Simulation summary

Nb$_2$Be$_3$Si (niobium beryllium silicide) (space group Fmmm, orthorhombic) was studied in r2SCAN meta-GGA, where its volume equals 12.2 Å³/atom.
Within r2SCAN+rVV10, GeSeS (space group I2$_1$2$_1$2$_1$, orthorhombic) is found to have a volume of 25.2 Å³/atom.
Within r2SCAN meta-GGA, Y7NbSi8O28 (space group P1) is found to have a volume of 12.8 Å³/atom.
Within r2SCAN meta-GGA, SrV3O9 (space group C2221) is found to have a volume of 17.0 Å³/atom.
In the lab, Ca3BN3 (P4/mmm) shows a volume of 14.78 Å³/atom (diffraction). Within r2SCAN meta-GGA, Ca$_3$BN$_3$ (space group P4/mmm, tetragonal) is found to have a volume of 14.6 Å³/atom.
Within r2SCAN meta-GGA, ScInSe2 (space group R-3m) is found to have a volume of 25.5 Å³/atom.
the Hf-V-Mo compound HfVMo (space group Imma, orthorhombic) was studied in r2SCAN meta-GGA, where its volume equals 17.0 Å³/atom.
CuMg31O32 (space group P4/mmm) was studied in r2SCAN0, where its volume equals 9.1 Å³/atom.
Within r2SCAN meta-GGA, PdAl$_4$Si (palladium aluminum silicide) (space group R-3m, rhombohedral) is found to have a volume of 17.5 Å³/atom.
AcTe3 (space group Cmcm) was studied in rev-vdW-DF2, where its volume equals 34.1 Å³/atom.
Measurements on AlTaO4 (C2/m) find a volume of 11.73 Å³/atom (diffraction). AlTaO$_4$ (aluminum tantalum oxide) (space group C2/m, monoclinic) was studied in HSE06 hybrid DFT, where its volume equals 11.7 Å³/atom.
Bi$_3$GaO$_6$ (bismuth gallium oxide) (space group Cmc2$_1$, orthorhombic) was studied in r2SCAN+rVV10, where its volume equals 15.2 Å³/atom.
Experimentally, HoPdSn (Pnma) has a volume of 21.37 Å³/atom (diffraction). Within r2SCAN meta-GGA, the Ho-Pd-Sn compound HoPdSn (space group P-62m, hexagonal) is found to have a volume of 21.3 Å³/atom.
Within r2SCAN+rVV10, Li$_4$Hf$_3$S$_8$ (lithium hafnium sulfide) (space group R-3m, rhombohedral) is found to have a volume of 19.7 Å³/atom.
Sc$_3$Ni$_4$Ge$_4$ (scandium nickel germanide) (space group Immm, orthorhombic) was studied in r2SCAN meta-GGA, where its volume equals 14.9 Å³/atom.
the Gd-Zn compound Gd$_6$Zn$_{23}$ (space group Fm-3m, cubic) was studied in r2SCAN meta-GGA, where its volume equals 17.4 Å³/atom.
Within r2SCAN meta-GGA, Hg$_2$OS (space group I-42d, tetragonal) is found to have a volume of 21.4 Å³/atom.
Within r2SCAN+rVV10, the Pd-Al compound Pd$_6$Al (space group R-3m, rhombohedral) is found to have a volume of 14.6 Å³/atom.
Within r2SCAN meta-GGA, Sn$_2$Te$_3$ (tin telluride) (space group R-3m, rhombohedral) is found to have a volume of 32.8 Å³/atom.
Within GGA-PBEsol, Pd$_5$Si (palladium silicide) (space group C2/m, monoclinic) is found to have a volume of 14.2 Å³/atom.
Within HSE06 hybrid DFT, Sn3WO6 (space group P-1) is found to have a volume of 16.3 Å³/atom.
When K3GeTe3 (C2/c) is measured, the volume is 37.66 Å³/atom (diffraction). K$_3$GeTe$_3$ (space group C2/m, monoclinic) was studied in r2SCAN meta-GGA, where its volume equals 38.5 Å³/atom.
Within r2SCAN0, Sn$_8$Ge$_7$WF$_{48}$ (space group Fmmm, orthorhombic) is found to have a volume of 18.2 Å³/atom.
Within r2SCAN+rVV10, RuO$_4$ (ruthenium oxide) (space group C2/c, monoclinic) is found to have a volume of 14.4 Å³/atom.